Calculated properties

According to HSE06, YLu in #164 (2 + 2 superlattice) has a computed Eg of 0.00 eV. According to HSE06, Sc2C3N6 in C2/m has a median optical excitation energy of 7.042 eV. At the LDA level, ordered TaAs₀.₅P₀.₅ in #44 (3 + 3 superlattice) (remark: doubtful: it includes the strain energy of another functional's geometry) shows an enthalpy of formation of -0.78 eV per atom. According to rev-vdW-DF2, TiBrClI₂ in #65 (2 + 2 superlattice) has a cell volume per atom of 30.9 Å^3/atom. At the BEEF-vdW level, CrFeIr₂ in #25 (remark: doubtful: it includes the strain energy of another functional's geometry) shows an enthalpy of formation of -0.11 eV per atom. According to PBEsol, RbCuC2 in P42/mmc has a median optical excitation energy of 4.246 eV. At the HSE06 level, ordered NaSr₀.₅Ca₀.₅Sb in #115 (3 + 3 superlattice) shows a cell volume per atom of 35.2 Å^3/atom. According to SCAN+rVV10, RuIrNi4Al2C in P4mm (1 + 1 superlattice) has a cell volume per atom of 11.4 Å^3/atom. According to r2SCAN, TaCoNiAl in #156 (3 + 3 superlattice) has a longitudinal sound velocity vl (polycrystalline) of 5.668 km s⁻¹, an isotropic aggregate VS of 3.013 km s⁻¹ and an elastic Debye temperature θD of 425.4 K. At the N12-SX level, PdPtB in #31 (1 + 1 superlattice) shows a density of states within about 0.4 eV of the Fermi energy of 0.199 states/eV per atom. At the HSE12s level, LiCo₂Si in #225 shows a polycrystalline Poisson's ratio ν (Hill average) of 0.197, a longitudinal sound velocity vl (polycrystalline) of 7.785 km s⁻¹, an isotropic aggregate VS of 4.784 km s⁻¹ and an elastic Debye temperature θD of 738.7 K. According to PET-OMat-S (machine-learned potential), LiCuAl₂Se₄ in #82 has a GH of 23.41 GPa, a polycrystalline Young's modulus (Hill) of 60.78 GPa, a C11 of 70.15 GPa, a C12 of 37.77 GPa, a C13 of 41.35 GPa and a C33 of 70.62 GPa. According to vdW-DF2, CrMoP₂ in #164 (3 + 3 superlattice) has a density of states within about 0.4 eV of the Fermi energy of 0.565 states/eV per atom. According to rev-vdW-DF2, an isolated sheet of PbAt₂ (two layers, turned 180°, At over At) has an electron affinity of 4.06 eV. According to MACE-MPA-0 (machine-learned potential), TiCo₂Cu in #123 has a B0 of 191 GPa. According to LDA, CuAgAlFeS₄ in #82 (1 + 1 superlattice) (remark: not the ground state) has a total magnetic moment per atom of 0.53 Bohr magnetons per atom. At the MACE-MPA-0 (machine-learned potential) level, BaPtGaSnGe in #39 (1 + 1 superlattice) shows a B0 of 63 GPa. At the PBEsol level, hexagonal FeGe in #191 shows a total magnetic moment per atom of 0.64 Bohr magnetons per atom. Experiment gives FeGe (cubic B20, P213) a saturation moment per atom of 0.5 μB. According to PBEsol, Sc₂GeS in #166 has a computed Eg of 0.00 eV. At the r2SCAN level, Ti₂TaMoGeSi in #6 (2 + 2 superlattice) shows an enthalpy of formation of -0.41 eV per atom. At the MS2 level, Zr₂CuAs₂ in #194 shows a density of states within about 0.4 eV of the Fermi energy of 0.514 states/eV per atom. According to OFR2, ordered Fe₂CoSi₀.₅Ge₀.₅ in #115 (1 + 1 superlattice) has a total magnetic moment per atom of 1.26 Bohr magnetons per atom. According to r2SCAN, ordered IrSnSe₀.₅S₀.₅ in #7 (2 + 2 superlattice) has a CBM effective mass of 1.75 m₀. According to PBEsol+D3(BJ), AlGaSSe₂ in #25 (2 + 2 superlattice) has a computed Eg of 2.10 eV.